vdW-DF-C09 run on K2NiF4-type SnBa₂O₄, -2.4% biaxial strain parallel to (001) finished: calculated lowest direct bandgap = 2.816 eV
DFT (PBE) run on Ni₃CoSi₈ (space group Pmmm, #47), +2% biaxial strain parallel to (001) finished: DOS within ~0.4 eV of E_F = 0.232 states/eV per atom, E_strained − E_unstrained = 8.761 meV per atom, average in-plane normal stress (+ tensile, − compressive) = 5.269 GPa
MACE-MPA-0 (machine-learned potential) run on β-Sn₃N₄ finished: volume = 17.1 Å3/atom
PET-OMAD-S+D3(BJ) (machine-learned potential) run on ZnSn₂CaO₄ (space group I4mm, #107), -2% biaxial strain parallel to (001) finished: volume = 16.4 Å3/atom
DFT (PBEsol) run on CuInBr₃ (space group P2₁/c, #14) finished: average distance from the Cu site to its 6 nearest neighbors = 2.643 Å
SevenNet-0 (machine-learned potential) run on MgGeN₂ (space group P2₁/c, #14) finished: volume = 12.6 Å3/atom
PBE+U run on Sn₂CrNaO₆ (space group C2/c, #15) finished: maximum spin magnetic moment on a single atom = 2.970 μB
DFT (PBEsol) run on InSc₃N₄ (space group R3̄m, #166) (remark: without LO-TO splitting) finished: ω_max(Γ) = 634 cm⁻¹
PBE+U run on Tl2MnAlO4 (space group Imma) finished: maximum spin magnetic moment on a single atom = 4.580 μB
Stillinger-Weber (force field) run on Zn₆SSe₅ (space group Cm, #8) (remark: without LO-TO splitting) finished: ω_max(Γ) = 432 cm⁻¹
PET-OMat-S (machine-learned potential) run on rhombohedral Al4C3 (space group R-3m), +0.8% biaxial strain in the (0001) plane finished: volume = 11.8 Å3/atom [measured: unstrained Al4C3 (R-3m): volume 11.42 Å³/atom (diffraction)]
DFT (PBEsol) run on GaAsP₂Se₆ (space group P2₁, #4), -1% biaxial strain parallel to (100) finished: volume = 23.4 Å3/atom
HSE06@PBE run on Hf₂S₃Se, two-dimensional (2D) nanosheet, +3% in-plane uniaxial strain perpendicular to the shortest lattice vector, other dimensions fixed finished: IP = 6.55 eV
PET-MAD-S 1.6 (machine-learned potential) run on C15b Laves phase SnCu₄Mg, at 4 GPa finished: volume = 13.7 Å3/atom
DFT (LDA) run on Zr2AlC MAX phase (space group P63/mmc), -3% biaxial strain in the (0001) plane finished: DOS within ~0.2 eV of E_F = 0.409 states/eV per atom
GFN1-xTB (tight binding) run on Si₅C₃Ge₂ (space group R3m, #160), +2.25% shear, axes [0001] and [11̄00] finished: DOS within ~0.2 eV of E_F = 0.189 states/eV per atom